First-principles data

- spinel HgAl2S4: DFT-PBE (remark: doubtful) static dielectric constant 14.9
- PdTe2 (space group P-3m1): vdW-DF-cx volume 24.8 Å³ per atom [experiment: volume 23.90 Å³/atom (113 K, diffraction)]